Simulation summary

crystal; symmetry; system; method; remark; result; measured
NaBiTeSe; P3m1, no. 156; 1 + 1 superlattice; PET-MAD-S 1.6+D3(BJ) (machine-learned potential); -; "elastic tensor component C11 37.70 GPa; elastic tensor component C12 46.08 GPa; elastic tensor component C13 11.62 GPa; elastic tensor component C33 19.31 GPa; elastic tensor component C44 5.47 GPa; ω_max(Γ) of the simulation cell 213.1 cm⁻¹"; -
InMgSiN3; Cc, no. 9; -; PET-OMat-S+D3(BJ) (machine-learned potential); -; bulk modulus K 156 GPa; -
AlGaAsP; Pmm2, no. 25; 4 + 4 superlattice; PBE+D3; -; hole effective mass mh* harmonically averaged over directions 0.242 m_0; -
SnPbSi2CGe3; Pm; 2 + 2 superlattice; MACE-MPA-0 (machine-learned potential); -; E_form 0.3 eV per atom; -
Cd2MgZnTe4; I-4, no. 82; 1 + 1 superlattice; PET-OMat-S (machine-learned potential); -; E_form -0.6 eV per atom; -
Ni6FePt; R-3m, no. 166; 2 + 2 superlattice; EAM (force field); -; "Hill shear modulus 72.07 GPa; Young's modulus (Voigt–Reuss–Hill average) 191.7 GPa"; -
Ag2PdSn; Pmn21, no. 31; -; r²SCAN; doubtful: it includes the strain energy of another functional's geometry; E_form -0.2 eV per atom; -
GaSe; -; sheet; rVV10; doubtful: it includes the strain energy of another functional's geometry; E_form -0.5 eV per atom; -
InTe; -; atomically thin sheet; PBE+D3(BJ); -; ionization energy 5.5 eV; -
YLuO3; P3m1, no. 156; 3 + 3 superlattice; MACE-MPA-0 (machine-learned potential); -; V/N 13 Å³/atom; -
CsLuScCAs; P4mm, no. 99; 1 + 1 superlattice; PBEsol; -; V/N 30 Å³/atom; -
NbMoS4; Cm, no. 8; -; LDA; doubtful: it includes the strain energy of another functional's geometry; E_form -1.2 eV per atom; -
ZrPdSi2; Pmn21, no. 31; -; PET-OMAD-S (machine-learned potential); -; V/N 15 Å³/atom; -
Al2SbAs; P-4m2, no. 115; 3 + 3 superlattice; PBEsol; -; V/N 26 Å³/atom; -
InSe; -; atomically thin sheet, two layers, turned 180°, Se over a hollow; PBE+D3; -; calculated Eg (direct) 1.098 eV; -
CuAu-ordered Ga2AsP; P-4m2, no. 115; 1 + 1 superlattice; LDA; -; "Hill shear modulus 48.62 GPa; Young's modulus (Voigt–Reuss–Hill average) 122.2 GPa; VRH Poisson's ratio 0.257; empirical Vickers hardness estimate 7.341 GPa; isotropic aggregate VP 5.558 km s⁻¹; shear sound speed (polycrystalline) 3.178 km s⁻¹"; -
WSe2; -; atomically thin sheet, two layers, parallel, Se over W; LDA; doubtful; EA 3.9 eV; -
TaNbP2; Imm2; -; PBE; -; density of states N(E) averaged over approximately EF ± 0.4 eV 0.245 states/eV per atom; -
AlGaN2; P3m1; 3 + 3 superlattice; HSE06@PBE; -; calculated electronic band gap 3.7 eV; -
Li4BaNaSi2; Pmm2, no. 25; 1 + 1 superlattice; PBE; -; V/N 23 Å³/atom; -
CoPdNi; P3m1; -; PET-OMat-S (machine-learned potential); -; "Hill shear modulus 81.54 GPa; Young's modulus (Voigt–Reuss–Hill average) 212.9 GPa; elastic tensor component C11 315.2 GPa; elastic tensor component C12 132.4 GPa; elastic tensor component C13 102.8 GPa; elastic tensor component C33 333.7 GPa"; -
FeBr2; -; atomically thin sheet; PBEsol; -; "density of states N(E) averaged over approximately EF ± 0.2 eV 0.901 states/eV per atom; spin polarisation in the vicinity of the Fermi level -100 %; largest atomic spin magnetic moment 3.488 Bohr magnetons"; -
FeNiB2; Amm2, no. 38; -; PBEsol; -; V/N 8 Å³/atom; -
ferroelectric LiNbO3; R3c; -; PBEsol; doubtful; conduction-band effective mass 1.44 m_0; -
fluorite-type BaCl2; -; -; HSE06; -; calculated electronic band gap 6.7 eV; -
SnSTe; P3m1, no. 156; -; LDA; doubtful: it includes the strain energy of another functional's geometry; E_form -0.2 eV per atom; -
bcc Ta; -; -; r²SCAN; -; V/N 18 Å³/atom; volume 18.06 Å³/atom (diffraction)
bcc V; -; -; PBE; -; V/N 13 Å³/atom; volume 13.85 Å³/atom (diffraction)
HfTiTa2Nb2C6; P3m1; 2 + 2 superlattice; PBEsol; -; E_form -0.8 eV per atom; -
Al2AsP; R3m, no. 160; 1 + 1 superlattice; PBEsol; -; "average ε∞ 8.897; polarization-averaged long-wavelength refractive index 2.983"; -
TaNbCN; Pmm2, no. 25; 4 + 4 superlattice; PBE; -; E_form -0.7 eV per atom; -
Pb2Si2CGe3; Pmm2, no. 25; -; r²SCAN; -; V/N 23 Å³/atom; -